Computed values

[r²SCAN0] SbSBr (antimony sulfide bromide) (#62): computed least direct gap = 3.44 eV [measured: band gap = 2.2 eV]
[HSE06, Reuss's bound, as under hydrostatic pressure] CuSe3Br (#53): bulk modulus = 14 GPa
[optB88-vdW] Dy4GaSbS9 (#41): lattice constant a = 13.524 Å, lattice constant b = 13.845 Å, lattice constant c = 14.067 Å [measured: a = 13.476, b = 13.81, c = 14.011 Å (293 K, diffraction, on the paper's own axes)]
[PBE] AuSe (gold monoselenide) (#12): energy of formation = -0.12 eV per atom [measured: formation enthalpy = -8.36 kJ/mol (with 3–5% of the gold replaced by silver, at 298 K, by solid-state galvanic cells)]
[r2SCAN] rock-salt KBr (Fm-3m), on the r2SCAN+D4 structure (remark: of the electrons alone, at long wavelengths): refractive index = 1.57, birefringence = 0.000 [measured: refractive index = 1.5 (at 2500 nm)]
[CAM-B3LYP] rock-salt LiCl (Fm-3m), on the r2SCAN structure: computed least direct gap = 10.90 eV [measured: band gap = 9.4 eV (NaCl structure)]
[GLLB-SC] rhombohedral diantimony tritelluride, structure from r2SCAN with the rVV10 vdW correction: computed least direct gap = 0.41 eV
[PBE0] Na3MoO4Cl (#129): computed band gap = 6.84 eV
[MS2] MgAl2O4 spinel (Fd-3m): lattice constant a = 8.079 Å [measured: a = 8.09 Å]
[optB88-vdW] Nb5Si3 (pentaniobium trisilicide) (#140): volume = 16.3 Å³ per atom [measured: volume = 16.03 Å³/atom (diffraction)]
[r²SCAN+D4] InSb2S4Cl (#12): energy of formation = -0.61 eV per atom
[r2SCAN] CsSbSe2 (#14): volume = 36.9 Å³ per atom [measured: volume = 35.65 Å³/atom (diffraction)]
[MS2] TlBiS2 (thallium bismuth disulfide) (#166): lattice constant a = 4.098 Å, lattice constant c = 22.168 Å [measured: a = 4.15 Å (rhombohedral, hexagonal axes)]
[revPBE] Mg2Cu (#70): lattice constant a = 5.327 Å, lattice constant b = 9.133 Å, lattice constant c = 18.495 Å [measured: a = 5.284, b = 9.07, c = 18.25 Å (diffraction, on the paper's own axes)]
[BLYP] zinc-blende BP (F-43m): computed least direct gap = 3.49 eV [measured: BP (F-43m): smallest direct gap = 4.25 eV (film, photo- and electroreflectance)]
[vdW-DF2] rock-salt thorium nitride: volume = 18.5 Å³ per atom [measured: volume = 17.01 Å³/atom (diffraction)]
[vdW-DF3-opt2] Zr2Ag (#139): energy of formation = -0.13 eV per atom
[vdW-DF2] B2 CoAl (Pm-3m): spin moment of Co = 0.00 μB
[vdW-DF3-opt2] galenobismutite (PbBi2S4): lattice constant a = 11.720 Å, lattice constant b = 4.087 Å, lattice constant c = 14.579 Å [measured: a = 11.802, b = 4.076, c = 14.569 Å (diffraction, on the paper's own axes)]
[MS2] half-Heusler lithium zinc nitride: lattice constant a = 4.852 Å [measured: a = 4.877 Å (fluorite type)]
[PBE0] half-Heusler LiCdP: volume = 18.8 Å³ per atom
[B3LYP] ScF3 (Pm-3m): computed least direct gap = 9.30 eV
[rVV10] skutterudite CeFe4P12: net moment = 0.00 μB per atom
[RPBE] zircon gadolinium orthovanadate: volume = 14.5 Å³ per atom [measured: volume = 13.63 Å³/atom (diffraction)]